Calculated properties

| Formula | Symmetry | Case | Theory | Result | experimental value |
|---|---|---|---|---|---|
| C4 Si1 | Pn-3m, #224 | temperature: 300 | DFT-r2SCAN | κL,c(300 K) from DFT (r2SCAN) + phonon BTE 4.75 W/mK | - |
| Al2 Be1 N4 Si1 | I-4, #82 | temperature: 300, grain: 20 | DFT-r2SCAN | κL,c(300 K) from DFT (r2SCAN) + phonon BTE 123.32 W/mK | - |
| Ga2 Ge1 O5 | P-1, #2 | temperature: 300 | DFT-r2SCAN | κL,c(300 K) from DFT (r2SCAN) + phonon BTE 10.48 W/mK | - |
| WZ AlAs | - | temperature: 300 | DFT-r2SCAN | κL,c(300 K) from DFT (r2SCAN) + phonon BTE 84.31 W/mK | AlAs (zincblende, F-43m): thermal conductivity 0.8 W/(cm K), or 80 W/(m K) |
| ZnBeSi2N4 | I-4 | temperature: 300, grain: 20 | DFT-r2SCAN | κL,c(300 K) from DFT (r2SCAN) + phonon BTE 61.55 W/mK | - |
| ScBO3 | R32 | temperature: 300 | DFT-r2SCAN | κL,c(300 K) from DFT (r2SCAN) + phonon BTE 12.12 W/mK | ScBO3 (R-3c): thermal conductivity 23 W/(m K) (along c, 300 K, absolute steady-state longitudinal heat flow) |
| Co3 La1 O6 | C2/m, #12 | temperature: 300 | DFT-r2SCAN | κL,c(300 K) from DFT (r2SCAN) + phonon BTE 13.77 W/mK | - |
| Dy1 F4 Na1 | P3, #143 | temperature: 300 | DFT-r2SCAN | κL,c(300 K) from DFT (r2SCAN) + phonon BTE 2.46 W/mK | - |
| cubic double perovskite Sr2AlTaO6 | - | temperature: 300 | DFT-r2SCAN | κL,c(300 K) from DFT (r2SCAN) + phonon BTE 9.20 W/mK | - |
| Cu2 Ge1 O3 | P-1, #2 | temperature: 300 | DFT-r2SCAN | κL,c(300 K) from DFT (r2SCAN) + phonon BTE 7.11 W/mK | - |
| Ga1 O4 Sb1 | Cmmm, #65 | temperature: 300 | DFT-r2SCAN | κL,c(300 K) from DFT (r2SCAN) + phonon BTE 44.54 W/mK | - |
| As1 Cd4 Sb3 | P2_1, #4 | temperature: 300 | r2SCAN+rVV10 | κL,c(300 K) from DFT (r2SCAN) + phonon BTE 0.83 W/mK | - |
| Ga1 Li1 O4 Zn2 | I-42m, #121 | temperature: 300, grain: 20 | DFT-r2SCAN | κL,c(300 K) from DFT (r2SCAN) + phonon BTE 28.56 W/mK | - |
| Be3 Se2 Te1 | Imm2, #44 | temperature: 300 | r2SCAN+rVV10 | κL,c(300 K) from DFT (r2SCAN) + phonon BTE 44.16 W/mK | - |
| As3 Bi1 O6 | P2_13, #198 | temperature: 300 | DFT-r2SCAN | κL,c(300 K) from DFT (r2SCAN) + phonon BTE 0.38 W/mK | - |
| Al1 Cs1 S2 | C2/c, #15 | temperature: 300 | DFT-r2SCAN | κL,c(300 K) from DFT (r2SCAN) + phonon BTE 6.56 W/mK | - |
| K1 S1 Se1 Te2 Tl3 | P2_1, #4 | temperature: 300 | r2SCAN+rVV10 | κL,c(300 K) from DFT (r2SCAN) + phonon BTE 0.22 W/mK | - |
| Be4 Hg1 Te5 | I-4m2, #119 | temperature: 300 | r2SCAN+rVV10 | κL,c(300 K) from DFT (r2SCAN) + phonon BTE 1.55 W/mK | - |
| Cd2 S1 Se1 | I-42d, #122 | temperature: 300, grain: 50 | DFT-r2SCAN | κL,c(300 K) from DFT (r2SCAN) + phonon BTE 7.97 W/mK; ratio of polycrystalline to single-crystal lattice thermal conductivity for 50 nm grains at room temperature in r2SCAN 29 % | - |
| Al4 Ga1 N5 | I-4m2, #119 | temperature: 300, grain: 20 | DFT-r2SCAN | κL,c(300 K) from DFT (r2SCAN) + phonon BTE 63.61 W/mK | - |
| Ag3 Ta1 Te4 | P-43m, #215 | temperature: 300 | r2SCAN+rVV10 | κL,c(300 K) from DFT (r2SCAN) + phonon BTE 2.24 W/mK | - |
| Be1 O4 W1 | I4_1/amd, #141 | temperature: 300, grain: 20 | DFT-r2SCAN | κL,c(300 K) from DFT (r2SCAN) + phonon BTE 20.08 W/mK | - |
| MgBe2S3 | Cmc21 | temperature: 300 | DFT-r2SCAN | κL,c(300 K) from DFT (r2SCAN) + phonon BTE 26.42 W/mK | - |
| Ba4In8Ge15 | R3 | temperature: 300 | r2SCAN+rVV10 | κL,c(300 K) from DFT (r2SCAN) + phonon BTE 0.38 W/mK | - |